Task: estimate the rVV10 result for rhombohedral BiP (R3m).
Answer: lowest optical phonon at the zone centre (negative if imaginary) 149.4 cm⁻¹

Task: estimate the EAM (force field) result for PdNi3 (Cmmm).
Answer: volume 12.1 Å³/atom

Q: What does DFT (r2SCAN) give for CoNiTe2 (P-3m1) (+2% uniaxial strain along [0001])?
A: The volume is 17.9 Å³/atom.

Task: estimate the DFT (PBE) result for tetragonal Ti2Nb2Ni2C (I-4m2).
Answer: formation energy -0.44 eV/atom

Task: estimate the r²SCAN+D3(BJ) result for 1T-HfSe2 (P-3m1) (at a pressure of 1 GPa).
Answer: lattice constant a 3.733 Å, lattice constant c 6.084 Å, density 7.611 g/cm³, mean distance to the nearest neighbour 2.660 Å, shortest distance from Se to its first shell of neighbours 2.660 Å and longest distance from Se to its first shell of neighbours 2.660 Å
In experiments on HfSe2 (P-3m1) at ambient pressure, the density is 7.46 g/cm³. In experiments on HfSe2 (hexagonal, P-3m1) at ambient pressure, a = 3.75 Å.

Q: What does DFT (PBEsol) give for a 2D sheet of Sn3S4Se2 (+1.5% in-plane biaxial strain) (remark: doubtful)?
A: The ionization energy is 6.26 eV.

Q: What does MACE-MPA-0 (machine-learned potential) give for monoclinic Nb2W5 (C2/m)?
A: The bulk modulus is 323 GPa.

Task: estimate the DFT (r2SCAN) result for cubic CuRh2Se4 (Fd-3m) ((001)-plane biaxial strain: -0.8%).
Answer: calculated band gap 0.00 eV
In the lab, unstrained CuRh2Se4 (Fd-3m) shows a band gap of 0 eV (a metal, no gap).

Task: estimate the hybrid DFT (HSE06) result for a 2D sheet of HfSeTe.
Answer: calculated smallest direct gap 1.252 eV

Task: estimate the DFT (PBEsol) result for a 2D sheet of Bi2InSbTe6 (remark: doubtful).
Answer: ionization energy 5.19 eV

Q: What does DFT (PBE) give for tetragonal ordered BeSe0.5S0.5 (P-4m2)?
A: The volume is 15.9 Å³/atom.

Task: estimate the MACE-MPA-0 (machine-learned potential) result for trigonal ordered Ga0.75Al0.25As (P3m1).
Answer: volume 23.7 Å³/atom

Task: estimate the DFT (PBE) result for orthorhombic MoMnPb2Sn2 (C222).
Answer: volume 22.2 Å³/atom

Q: What does DFT (PBEsol) give for fluorite-type AuAl2?
A: The density of states within about 0.2 eV of the Fermi level is 0.307 states/eV per atom and the mean Fermi velocity is 10.87 10⁵ m/s.

Task: estimate the DFT (PBEsol) result for β′-AgZn (Pm-3m).
Answer: density 9.488 g/cm³, mean distance to the nearest neighbour 2.700 Å, lattice constant a 3.118 Å and mean distance from the Ag site to its 8 nearest neighbours 2.700 Å
In the lab, it shows a = 3.156 Å (CsCl type).

Q: What does DFT (PBEsol) give for GeWO5 (Amm2)?
A: The calculated band gap is 0.00 eV.

Task: estimate the DFT (PBEsol) result for trigonal AgYSe2 (P3m1).
Answer: hole mass (harmonic mean over directions) 0.457 m_e

Task: estimate the DFT (r2SCAN) result for In6AlPAs6 (Cm).
Answer: mean electron effective mass 0.04 m_e

Task: estimate the DFT (PBEsol) result for tetragonal CaPbZr2O6 (P4mm).
Answer: density 6.137 g/cm³, mean distance to the nearest neighbour 2.113 Å, lattice constant a 4.079 Å, lattice constant c 8.550 Å and mean distance from the Zr site to its 6 nearest neighbours 2.094 Å

Task: estimate the DFT (PBE) result for cubic ordered Si0.5Sn0.5 (Fm-3m).
Answer: volume 22.6 Å³/atom

Q: What does HSE06@PBE give for monoclinic Ge3Hf3N8 (Pm)?
A: The calculated smallest direct gap is 2.358 eV.

Q: What does DFT (PBE) give for orthorhombic Hf3NbO8 (Amm2)?
A: The density of states within about 0.4 eV of the Fermi level is 0.310 states/eV per atom.

Task: estimate the DFT (PBEsol) result for cubic WO3.
Answer: volume 13.8 Å³/atom
Experiment gives WO3 (P21/c) a volume of 13.24 Å³/atom (diffraction).

Q: What does r²SCAN+rVV10 give for hexagonal VHI (P63/mmc) (at a pressure of 6 GPa)?
A: The density of states within about 0.2 eV of the Fermi level is 0.949 states/eV per atom, the spin polarisation near the Fermi level is 100 % and the largest spin moment on one atom is 2.569 μB.

Task: estimate the SevenNet-0 (machine-learned potential) result for orthorhombic NiSi (Pmmn) ((010)-plane biaxial strain: +2.4%) (remark: doubtful: it relaxed to a cell whose proportions differ from the given one's by over 8%).
Answer: volume 11.7 Å³/atom
As measured, unstrained NiSi (Pnma) has a volume of 12.09 Å³/atom (diffraction).

Task: estimate the DFT (PBE) result for trigonal CuGaOSe (P3m1) (using the CuGaOTe cell parameters).
Answer: density of states within about 0.2 eV of the Fermi level 0.458 states/eV per atom

Task: estimate the DFT (r2SCAN) result for a sheet of CrGaS2Br2.
Answer: calculated band gap 0.95 eV

Task: estimate the PBE+D3(BJ) result for TiMoS4 (P-6m2) (-1.5% biaxial strain in the (0001) plane) (remark: doubtful).
Answer: density of states within about 0.2 eV of the Fermi level 0.177 states/eV per atom

Task: estimate the PW91 result for GaBP2 (P3m1).
Answer: bulk modulus 104 GPa

Task: estimate the DFT (PBE) result for hexagonal ErNbInC (P63mc).
Answer: volume 18.5 Å³/atom

Q: What does DFT (r2SCAN) give for trigonal CuFeOTe (P3m1) (remark: not the ground state)?
A: The density of states within about 0.2 eV of the Fermi level is 0.510 states/eV per atom, the mean Fermi velocity is 3.242 10⁵ m/s, the spin polarisation near the Fermi level is -50.33 % and the largest spin moment on one atom is 3.328 μB.

Task: estimate the DFT (PBEsol) result for monoclinic IrCoNi6Si8 (Pm).
Answer: formation energy -0.62 eV/atom